First-principles data

rutile germanium dioxide (+1% uniaxial strain along [110]) was studied in GGA-PBEsol, where its energy relative to the unstrained cell equals 1.013 meV/atom and its uniaxial stress, positive in tension equals 3.948 GPa.

Br6 Ge2 Pb1 (C2/m) was studied in optB88-vdW (remark: doubtful), where its hole mass (harmonic mean over directions) equals 1.051 m_e.

Mo2 Nb3 (I4/mmm) was studied in GGA-PBEsol, where its bulk modulus equals 222 GPa.

Within GGA-PBEsol, S2 Te1 Zn3 (I212121) (+1% biaxial strain in the (001) plane) is found to have an energy relative to the unstrained cell of 1.365 meV/atom and a mean in-plane stress, positive in tension of 1.097 GPa.

NiAl4Ge (P4/mmm) was studied in TM, where its volume equals 16 Å³ per atom.

AlPS4 (aluminum thiophosphate) (I-4) was studied in WC (remark: doubtful), where its hole mass (harmonic mean over directions) equals 1.019 m_e.

Al1 Au1 Hf1 (P63/mmc) was studied in r²SCAN, where its lowest optical phonon at the zone centre (negative if imaginary) equals -90.80 cm⁻¹.

Within GGA-PBEsol, Ag1 Ba1 Si1 Zn2 (I4mm) is found to have a bulk modulus of 65 GPa.

Within HSE, Ga4 In1 P3 Sb2 (R3m) is found to have a calculated smallest direct gap of 0.174 eV.

Within GLLB-SC, B2 P1 Sb1 (R3m) (+1.5% biaxial strain in the (0001) plane) is found to have a calculated smallest direct gap of 1.559 eV.

β-tungsten trioxide (Pbcn) (at 3 GPa) was studied in SevenNet-0 (machine-learned potential), where its volume equals 14 Å³ per atom. Measurements on WO3 (P21/c) at ambient pressure find a volume of 13.24 Å³/atom (diffraction).

Within DFT-LDA, As1 In2 P1 (P3m1) is found to have a volume of 26 Å³ per atom.